Calculated properties

formula  space group  case  theory  remark  result  measured
Ru5NiAl6  P4/mmm  -  PET-OMat-S (machine-learned potential)  -  lowest optical phonon frequency at Γ (imaginary shown as negative) 68.55 1/cm  -
YMnPb  P6_3/mmc  -  HISS  -  V/N 24.8 Å^3/atom  -
Ca2ZnGa  Fm-3m  -  vdW-DF3-opt1  -  lowest optical phonon frequency at Γ (imaginary shown as negative) 82.96 1/cm  -
strontium thioaluminate  I422  under biaxial strain of +1.6% in the (110) plane, other dimensions fixed  QSGW  -  calculated band gap 5.91 eV  -
CuAlGaO4  Imma  -  HSE06  doubtful  calculated band gap 2.53 eV  CuAlGaO4 (phase not stated): band gap 1.87 eV
γ-indium monoselenide  -  at 6 GPa  rev-vdW-DF2  -  lowest optical phonon frequency at Γ (imaginary shown as negative) 41.69 1/cm; mean phonon thermal conductivity κ_ph at a temperature of 300 K 6.323 W/m·K; lattice contribution to the thermal conductivity normal to the c axis at 300 K 6.864 W/m·K; κ_L along the c axis at 300 K 5.241 W/m·K; κ_l,avg (300 K, no isotope scattering) 6.410 W/m·K  InSe (R3m) at ambient pressure: thermal conductivity 0.76 W/(m K) (along c, 295 K, time-domain thermoreflectance); InSe (γ, R3m) at ambient pressure: thermal conductivity 10.42 W/(m K) (in the basal plane)
ordered BaSe0.25Te0.75  Cmmm  -  TASK  -  calculated min. direct gap 3.039 eV  -
W2VMoC4  R3m  lattice parameters set to Ti2VMoC4 values  LDA  -  electronic density of states near the Fermi level (within about 0.2 eV) 0.550 states/eV per atom  -